When CaPt$_2$GaSi (P4/nmm) is calculated with WC, the formation energy is -0.94 eV per atom. We ran r2SCAN meta-GGA on CsMnFeO6 (P-31m) (remark: not the ground state) and found that its volume is 15.4 Å³ per atom. We ran HISS on CaPdGa (P2$_1$/c) and found that its volume is 21.1 Å³ per atom. We ran WC on B2 cobalt monosilicide and found that its density of states within about 0.2 eV of the Fermi level is 0.897 states/eV per atom, its mean Fermi velocity is 2.472 10⁵ m/s, its spin polarisation near the Fermi level is -56.71 % and its largest spin moment on one atom is 0.497 μB. When La2RhNiB2N2 (P-4m2) is calculated with TM, the volume is 13.3 Å³ per atom. We ran DFT (PBEsol) on CrNb$_2$CN$_2$ (I4/mmm) and found that its magnetic moment is 0.29 μB per atom. We ran SevenNet-l3i5 (machine-learned potential) on PbCu$_3$O$_2$Se$_2$ (Fmm2) and found that its volume is 19.4 Å³ per atom. When TiMoS$_4$ (P$\bar{6}$m2) ((0001) biaxial strain, ε = +2%) is calculated with GFN1-xTB (tight binding) (remark: doubtful: it relaxed to a cell whose proportions differ from the given one's by over 8%), the calculated band gap is 0.12 eV. When Lu$_2$ZnSi$_2$ (Immm) is calculated with r2SCAN meta-GGA, the volume is 18.8 Å³ per atom. When Ga$_3$BP$_4$ (I$\bar{4}$2m) is calculated with DFT (PBEsol), the electron effective mass is 0.31 electron masses. When Fe$_3$SiO (Cmcm) is calculated with DFT (PBEsol) (remark: without LO-TO splitting), the highest zone-center phonon is 673 cm⁻¹. We ran mBJ on silver gallate (AgGaO$_2$) (Pna2$_1$) (+5.4% shear, axes [001] and [010]) and found that its calculated smallest direct gap is 1.869 eV. As measured, unstrained AgGaO2 (β, Pna21) has a band gap of 2.1 eV. When CaMnCl₅ (C2/c, no. 15) is calculated with r2SCAN meta-GGA, the formation energy is -1.86 eV per atom. When K$_2$CuAuC$_4$ (P4/mmm) is calculated with r2SCAN meta-GGA, the hole mass (harmonic mean over directions) is 0.884 m_e, the shear modulus (Hill average) is 18.18 GPa, the Young's modulus (Hill average) is 46.97 GPa, the elastic constant C11 is 29.90 GPa and the elastic constant C12 is 15.52 GPa. When TaW$_3$ (Immm) is calculated with EAM (force field), the lowest optical phonon at the zone centre (negative if imaginary) is 117.4 cm⁻¹. We ran HSE06@PBE on wolframite InTaO4 (P2/c) (+0.75% shear strain between [100] and [010]) and found that its calculated smallest direct gap is 5.634 eV. When Ni$_5$PdIn$_9$ (P31m) is calculated with r2SCAN meta-GGA, the density of states within about 0.4 eV of the Fermi level is 0.317 states/eV per atom. When TiNb$_3$CN$_3$ (R3m) ((10$\bar{1}$0) biaxial strain, ε = -4.5%) is calculated with PET-MAD-S 1.6 (machine-learned potential), the energy relative to the unstrained cell is 55.55 meV/atom and the mean in-plane stress, positive in tension is -19.43 GPa. When calcium subnitride (Ca$_2$N) (R$\bar{3}$m) is calculated with rev-vdW-DF2, the volume is 23.4 Å³ per atom. When it is measured, the volume is 24.02 Å³/atom (298 K, diffraction). We ran DFT (PBEsol) on CsUAgSe3 (Cmcm) and found that its density of states within about 0.4 eV of the Fermi level is 1.011 states/eV per atom, its spin polarisation near the Fermi level is 99.09 % and its largest spin moment on one atom is 1.932 μB. We ran AM05 on MgAlBr6 (Fm-3m) and found that its lowest optical phonon at the zone centre (negative if imaginary) is -42.82 cm⁻¹. We ran rVV10 on C$_2$H$_4$N$_4$ (Cc) and found that its volume is 9.6 Å³ per atom. Measurements on C2H4N4 (Cc) find a volume of 10.35 Å³/atom (296 K, diffraction). When CuIn$_3$ (Pm$\bar{3}$m) is calculated with DFT-LDA (remark: doubtful: it includes the strain energy of another functional's geometry), the energy relative to the P3m1 structure is 83.29 meV/atom. When SnGe$_2$O$_6$ (P$\bar{3}$1m) is calculated with MACE-MPA-0 (machine-learned potential), the lowest optical phonon at the zone centre (negative if imaginary) is 158.6 cm⁻¹. When RuO4 (C2/c) is calculated with r2SCAN+rVV10 (remark: doubtful), the hole mass (harmonic mean over directions) is 2.363 m_e. We ran r2SCAN meta-GGA on PtPdV6Si4 (Pm) and found that its density of states within about 0.4 eV of the Fermi level is 0.657 states/eV per atom. We ran PET-MAD-S 1.6 (machine-learned potential) on Al$_6$N$_3$As$_2$Sb (Cm) and found that its lowest optical phonon at the zone centre (negative if imaginary) is 77.28 cm⁻¹. We ran HSE06 hybrid DFT on Fe$_3$Ir$_2$PdNi$_6$ (Pmm2) (remark: doubtful) and found that its formation energy is -0.24 eV per atom. We ran MN15-L on NaMgYI6 (P312) (remark: doubtful) and found that its hole mass (harmonic mean over directions) is 1.000 m_e. We ran DFT (PBEsol) on KSrBi (P4/nmm) and found that its elastic Debye temperature is 112.8 K. We ran SCAN on dimanganese boride (Mn$_2$B) (I4/mcm) (at 4 gigapascals) and found that its density of states within about 0.2 eV of the Fermi level is 0.763 states/eV per atom. We ran r2SCAN meta-GGA on HfV$_3$Ga$_2$C$_2$ (P3m1) and found that its volume is 12.9 Å³ per atom.